Computed values

Compound	Symmetry	Case	Method	Remark	Result	experimental value
Ge3Pb3C2	Cm	-	AM05	-	DOS within ~0.2 eV of E_F 0.309 states/eV per atom	-
EuB2	I4/mmm	on the lattice of EuC2	GGA-PBEsol	-	calculated energy gap 0.00 eV	-
Zr2Co2NiIr	C2/m	-	GGA-PBEsol	-	heat of formation -0.51 eV atom⁻¹	-
Mo2Co3Cu	P-6m2	-	EAM (force field)	-	G_Hill 15.23 GPa; Young's modulus E in the Hill approximation 44.00 GPa; c11 151.5 GPa; c12 150.8 GPa; c13 84.12 GPa; c33 251.1 GPa	-
CaSnTe2	P4/mmm	-	SevenNet-l3i5 (machine-learned potential)	-	lowest zone-centre optic mode frequency (negative when imaginary) -53.90 cm⁻¹	-
MoSi2-type Au2Al	-	[110] axis strained uniaxially by +0.8%	r²SCAN	-	lowest zone-centre optic mode frequency (negative when imaginary) 83.99 cm⁻¹	-
CdZnGa4O8	R3m	-	TASK	doubtful	hole conductivity effective mass (directional harmonic mean) 1.539 mₑ	-
ScAu2Cd	Fm-3m	-	HSE	doubtful: it includes the strain energy of another functional's geometry	heat of formation -0.62 eV atom⁻¹	-
Cd2Pb2SeS3	C2	-	TASK	-	hole conductivity effective mass (directional harmonic mean) 0.395 mₑ	-
Ta2Ni4Al3Ge3	I4/mmm	-	HSE	-	DOS within ~0.4 eV of E_F 0.198 states/eV per atom; energy of mixing ΔE_mix (reference states: TaNi2Al3 and TaNi2Ge3, both in space group P4/mmm) -59.67 meV atom⁻¹	-
ZnMg4Se2Te3	I-4m2	-	GGA-PBEsol	without LO-TO splitting	ω_max(Γ) 305 cm⁻¹	-
LiAgGa2Te4	I-4	-	r²SCAN+SOC	-	calculated direct band gap 1.263 eV	-
B1 indium arsenide	-	-	PET-OMAD-S (machine-learned potential)	-	maximum zone-centre phonon frequency ω_max of the modelled cell 171.2 cm⁻¹	-
Pb3Sn2Se4Te	R3m	-	HISS	-	hole conductivity effective mass (directional harmonic mean) 0.128 mₑ	-
K4Pd2S3O3	Cm	-	BLYP	doubtful	hole conductivity effective mass (directional harmonic mean) 3.035 mₑ	-
Ti3Se4Te2	P3m1	on the lattice of Hf3Se4Te2	r²SCAN+D3(BJ)	without LO-TO splitting	ω_max(Γ) 276 cm⁻¹	-
Sc2In2Ga3N7	R3m	-	r²SCAN	-	mean atomic volume 10.9 Å³/atom	-
TiTaW2	Pmmm	-	GGA-PBEsol	-	lowest zone-centre optic mode frequency (negative when imaginary) 127.6 cm⁻¹; electron-phonon coupling constant λ 0.746; electron mean free path (EMFP) at 300 K 4.166 nm	-
CaTiIrIn	F-43m	-	N12	doubtful	low-frequency dielectric constant 46.0	-
hafnium oxide	P4_2/nmc	(110) biaxial strain, ε = -1.5%	r²SCAN	-	strain perpendicular to the (110) plane 0.592 %	-
Al4NAs2Sb	I-4	-	LDA	-	heat of formation -0.54 eV atom⁻¹	-
BaMn2Bi2	I4/mmm	at 1.5 GPa	HSE	-	calculated direct band gap 0.804 eV; largest single-site spin moment (m_max) 4.567 Bohr magnetons	BaMn2Bi2 (I4/mmm): ordered moment = 3.83 μB (for Mn, at 4 K, by neutron diffraction, on a single crystal)
Ni2GeSb	P-6m2	-	r²SCAN	-	heat of formation -0.22 eV atom⁻¹	-
MgMn2Au2Sn	Imm2	-	r²SCAN	not the ground state	DOS within ~0.4 eV of E_F 0.459 states/eV per atom; near-E_F spin polarization -37.31 %; maximum zone-centre phonon frequency ω_max of the modelled cell 268.6 cm⁻¹; largest single-site spin moment (m_max) 4.172 Bohr magnetons	-
Zr2Si3	Fdd2	-	r²SCAN	-	heat of formation -0.63 eV atom⁻¹	-
SnGe7	I-42m	-	HISS	-	calculated energy gap 0.00 eV	SnGe7 (alloy, Fd-3m): band gap = 0.46 eV (film, 295 K, photoluminescence peak)
MgCd2ZnSe4	P-42m	-	LDA	-	mean atomic volume 25.7 Å³/atom	-
InAlSb2	P3m1	-	evGW0@r²SCAN	-	calculated energy gap 1.24 eV	-
Be3HgZn2Te6	P3m1	-	GGA-PBEsol	without LO-TO splitting	ω_max(Γ) 483 cm⁻¹	-
Ca2SnTe3	C2/m	-	HSE	-	mean atomic volume 32.6 Å³/atom	-
VRu2	Immm	-	GGA-PBEsol	-	mean atomic volume 13.3 Å³/atom	-
Ti3Cu2Pd	P4/mmm	-	r²SCAN	-	DOS within ~0.2 eV of E_F 1.279 states/eV per atom; Drude ħω_p (rms average over x, y and z) 5.032 eV; unscreened plasma energy in the basal plane 5.457 eV; ħω_p,c 4.053 eV; bulk resistivity × MFP, directional mean 6.778 10⁻¹⁶ Ω m²; ρ_0λ within the basal plane 5.829 10⁻¹⁶ Ω m²	-